Calculated properties

According to r²SCAN+rVV10, PdNiP4 (P-1) has a ΔEf of -0.45 eV/atom.
According to r2SCAN meta-GGA, Al8C3N4 (R-3m) (without spin polarization) has a ΔEf of -0.91 eV/atom.
According to r²SCAN+rVV10, NaLi2Ga2O3(BO3) (Cmc21) has a ΔEf of -2.29 eV/atom.
At the r2SCAN meta-GGA level, Ti3La2O9 (C2/m) shows a ΔEf of -3.54 eV/atom.
At the r2SCAN meta-GGA level, CdTl2GeS4 (I-42m) shows a ΔEf of -0.57 eV/atom.
At the r2SCAN meta-GGA level, FeGeSi30 (P1) shows a ΔEf of 0.08 eV/atom.
Measurements on Sn5Cu6 (η, P63/mmc) find a formation enthalpy of -77.4 kJ/mol (273 K). At the DFT (PBEsol) level, Sn5Cu6 (C2/m) shows a ΔEf of -0.03 eV/atom.
According to r2SCAN meta-GGA, ZnCd3Mg2Li6Te6Br6 (Pm) has a ΔEf of -1.21 eV/atom.
According to r2SCAN meta-GGA, W2Cu2O7 (P-1) has a ΔEf of -1.73 eV/atom.
According to r²SCAN+rVV10, PbGaF7 (P21) has a ΔEf of -2.45 eV/atom.
According to r²SCAN+rVV10, Tl2PbZrS4 (C2/c) has a ΔEf of -1.07 eV/atom.
At the HSE06 hybrid DFT level, Pd3Se (Cmcm) shows a ΔEf of -0.31 eV/atom.
At the r²SCAN+rVV10 level, Nb3In2HS6 (P-3c1) shows a ΔEf of -1.01 eV/atom.
According to HSE06 hybrid DFT, AlCo4LiO8 (F-43m) has a ΔEf of -1.78 eV/atom.
At the HSE06 hybrid DFT level, Ti2CsO4F (Pna2_1) shows a ΔEf of -3.04 eV/atom.
According to r²SCAN+rVV10, SrAg2GeS4 (I222) has a ΔEf of -0.89 eV/atom.
According to r2SCAN meta-GGA, FeTi2H2 (I4/mmm) has a ΔEf of -0.37 eV/atom.
According to HSE06+D3, Al8Sc2Mg3Te8S10 (P2/m) has a ΔEf of -1.12 eV/atom.
At the r²SCAN+rVV10 level, SnZnCs2S4 (Fddd) shows a ΔEf of -1.09 eV/atom.
According to r²SCAN+rVV10, Ga2ZnSiAs4 (I-42m) has a ΔEf of -0.35 eV/atom.
At the r2SCAN meta-GGA level, Mn2Ni3Ga (C2/m) shows a ΔEf of -0.34 eV/atom.
As measured, CaUO4 (R-3m) has a formation enthalpy of -2002.3 kJ/mol, or -3.4587 eV/atom (298.15 K, solution calorimetry). According to r2SCAN meta-GGA, CaUO4 (calcium uranate) (Cmmm) has a ΔEf of -3.41 eV/atom.
At the r²SCAN+rVV10 level, InNi6Te (P-6m2) shows a ΔEf of -0.01 eV/atom.
According to r2SCAN meta-GGA, W5Mo11 (Pm) has a ΔEf of 0.00 eV/atom.
According to r²SCAN+rVV10, Be3Se2S (Imm2) has a ΔEf of -1.03 eV/atom.
According to r2SCAN meta-GGA, Ga5Mg4CsTe12 (P1) has a ΔEf of -0.74 eV/atom.
At the r2SCAN meta-GGA level, Ru4Ti3GaCu4O24 (Immm) shows a ΔEf of -1.50 eV/atom.
According to r²SCAN+rVV10, Sn2O2I (I4/mmm) has a ΔEf of -1.17 eV/atom.
According to r2SCAN meta-GGA, Y16CdSi11 (P-4) has a ΔEf of -0.76 eV/atom.
At the r2SCAN meta-GGA level, RuBi23O37 (P1) shows a ΔEf of -1.25 eV/atom.
Experimentally, NaH (Fm-3m) has a formation enthalpy of -56.3 kJ/mol (at 298 K, from a table of selected values). At the r²SCAN+rVV10 level, NaH (sodium hydride) (Fm-3m) shows a ΔEf of -0.31 eV/atom.
According to r²SCAN+U, CoNi2Bi3O8 (Pmc2_1) has a ΔEf of -1.23 eV/atom.